Within LDA+U, a 2D form of lead monoxide is found to have a theoretical band gap of 2.40 eV.
rhombohedral TaCuO₃ (R3̄c) was studied in DFT (LDA), where its theoretical band gap equals 0.83 eV. Experiment gives TaCuO3 (R-3c) a band gap of 2.23 eV (powder, diffuse reflectance).